Experimentally, CaZrO3 (Pnma) has a volume of 12.87 Å³/atom (diffraction). r2SCAN0 predicts that orthorhombic CaZrO3 in Pnma, No. 62 has an average volume per atom of 12.7 A^3/atom.

HSE06 hybrid DFT predicts that Mg7GeSb8F40 in P1, No. 1 has a theoretical bandgap energy of 5.39 eV.

Experiment gives CsSbClF3 (I-42m) a density of 3.98 g/cm³ (single crystal). r2SCAN meta-GGA gives CsSbClF3 in Pbca a density ρ of 4.08 g/cm^3, a decomposition energy (negative if stable) of 11 meV atom⁻¹ and a cohesion energy of 3.64 eV per atom.

r2SCAN meta-GGA predicts that a (001)-oriented surface of La2Pt4B in C2/m, No. 12 has an electron work function of 2.78 eV.

r2SCAN meta-GGA gives Gd3GaO6 in Cmc21, No. 36 (remark: without LO-TO splitting) a highest Γ-point phonon frequency of 663 cm⁻¹.

Experiment gives Cu3AsS4 (Pmn21) a volume of 18.37 Å³/atom (diffraction). r2SCAN meta-GGA predicts that Cu3AsS4 in I-42m, No. 121 has an average volume per atom of 18.1 A^3/atom.

r2SCAN meta-GGA predicts that a (001)-oriented surface of orthorhombic PdSn has an electron work function of 4.27 eV.

r2SCAN+rVV10 gives SnSb4Se4 in P-3m1, No. 164 a magnetization M of 0.00 μB per atom.

r2SCAN+U gives mullite-type Bi2Fe4O9 a stabilisation energy of non-collinear magnetic order with respect to the lowest-energy collinear order of 5.5 meV per magnetic atom, an energy lowering due to spin noncollinearity with the structure frozen of 6.5 meV per magnetic atom, a noncoplanar stabilization energy relative to the most stable coplanar or collinear spin configuration of 0.0 meV per magnetic atom, an energy gain ΔE of the lowest spin order identified, collinear or noncollinear, vs. the candidate's own order of 5.5 meV per magnetic atom, a net magnetic moment per magnetic atom with unconstrained spin directions of 0.00 μB and a magnetisation μ₀M with spins free to rotate of 0.00 T.

r2SCAN meta-GGA gives the (102) surface of Y5Si4 in P41212 an electron work function of 3.45 eV.

RPBE predicts that the (10-10) surface of AuGaO2 in P63/mmc has a N adsorption energy (RPBE) of 3.59 eV.

r2SCAN meta-GGA gives HfZr5C5 in C2/m, No. 12 an average volume per atom of 14.2 A^3/atom.